First-principles data

| formula | symmetry | case | method | theoretical smallest direct gap [eV] | measured |
|---|---|---|---|---|---|
| h-BN | P63/mmc | -2.4% uniaxial strain along [0001] | LDA (VWN) | 3.285 | BN (hexagonal (layered), P63/mmc): smallest direct gap = 6.42 eV (film, 300 K, photocurrent excitation spectroscopy) |